Q: What does HSE06 give for Bi2KO6Sb (space group R3, rhombohedral)?
A: The theoretical band gap E_g is 3.81 eV.

Task: estimate the HSE06 result for CeO4Th (space group P4/mmm, tetragonal).
Answer: theoretical band gap E_g 3.25 eV

Q: What does HSE06 give for BaFKO (space group R3m, rhombohedral)?
A: The theoretical band gap E_g is 4.66 eV.

Q: What does HSE06 give for Ba2CoO6Ta (space group Immm, orthorhombic)?
A: The theoretical band gap E_g is 2.43 eV.

Task: estimate the r2SCAN result for As2MoTi (space group Pmc21, orthorhombic).
Answer: theoretical band gap E_g 0.00 eV

Task: estimate the HSE06 result for CeS2Tl (space group R-3m, rhombohedral).
Answer: theoretical band gap E_g 2.54 eV

Task: estimate the r2SCAN result for AgAlAuMn (space group F-43m, cubic).
Answer: theoretical band gap E_g 0.00 eV

Q: What does GW (G₀W₀@r²SCAN) give for Ag2HgS2Se2Si (space group C2, monoclinic)?
A: The theoretical band gap E_g is 1.33 eV.

Experimentally, MgSc2Se4 (Fd-3m) has a band gap of 2.3 eV (powder, optical absorption).
Task: estimate the HSE06 result for magnesium scandium selenide (space group I-42d, tetragonal).
Answer: theoretical band gap E_g 1.91 eV

Q: What does HSE06 give for GeO6Te2 (space group P21/c, monoclinic)?
A: The theoretical band gap E_g is 5.38 eV.

Task: estimate the HSE06 result for Pd3Te8V (space group C2/m, monoclinic).
Answer: theoretical band gap E_g 0.00 eV

Task: estimate the HSE06 result for Br8Fe2LiRb (space group C2/m, monoclinic).
Answer: theoretical band gap E_g 2.86 eV

Q: What does r²SCAN+rVV10 give for P2S6Zr (space group R3, rhombohedral)?
A: The theoretical band gap E_g is 2.10 eV.

Q: What does HSE06 give for Bi2Cs3Se6Tm (space group C2/m, monoclinic) (remark: 4f levels left out)?
A: The theoretical band gap E_g is 2.34 eV.

Task: estimate the r2SCAN result for Ir3P2Y (space group C2/m, monoclinic).
Answer: theoretical band gap E_g 0.00 eV

Task: estimate the r²SCAN+U+rVV10 result for RbMgFe2Br8 (space group P1).
Answer: theoretical band gap E_g 0.78 eV

Q: What does HSE06 give for GaLa3Se7Zn (space group P63, hexagonal)?
A: The theoretical band gap E_g is 2.45 eV.

Q: What does r2SCAN give for Al2LaY4 (space group R-3m, rhombohedral)?
A: The theoretical band gap E_g is 0.00 eV.

Task: estimate the HSE06 result for C12H18BBrN3P (space group P-1, triclinic).
Answer: theoretical band gap E_g 4.32 eV

Q: What does r2SCAN give for HN6P3Sr (space group P21/c, monoclinic)?
A: The theoretical band gap E_g is 4.98 eV.

Task: estimate the r2SCAN result for O6Pb2SbY (space group C2/c, monoclinic).
Answer: theoretical band gap E_g 3.31 eV

Task: estimate the HSE06 result for Cl6CsKPb2 (space group R3, rhombohedral).
Answer: theoretical band gap E_g 3.57 eV

Measurements on Mo6O17Tl (P-3m1) find a band gap of 0 eV (metallic, no gap).
Task: estimate the HSE06 result for purple bronze Mo6O17Tl.
Answer: theoretical band gap E_g 0.00 eV

Q: What does HSE06 give for B2FeNiO6 (space group R-3, rhombohedral)?
A: The theoretical band gap E_g is 0.00 eV.

Task: estimate the HSE06 result for Cu2GeSiTe4 (space group Fmm2, orthorhombic).
Answer: theoretical band gap E_g 0.12 eV

Q: What does r2SCAN give for Ca8PdPt2 (space group Cm, monoclinic)?
A: The theoretical band gap E_g is 0.00 eV.

Task: estimate the r2SCAN result for Ni2PdSb (space group Pmmn, orthorhombic).
Answer: theoretical band gap E_g 0.00 eV

Task: estimate the HSE06 result for Zr(HPO4)2·H2O (space group P21/c, monoclinic).
Answer: theoretical band gap E_g 6.84 eV

Q: What does HSE06 give for K2S6Sc2Te (space group C2/m, monoclinic)?
A: The theoretical band gap E_g is 2.93 eV.

Task: estimate the HSE06 result for Ca3N3V (space group Cmcm, orthorhombic).
Answer: theoretical band gap E_g 1.89 eV

Q: What does HSE06 give for CoH4La (space group Cmcm, orthorhombic)?
A: The theoretical band gap E_g is 1.42 eV.

Task: estimate the HSE06 result for BaAg2RuF8 (space group P2/m).
Answer: theoretical band gap E_g 2.45 eV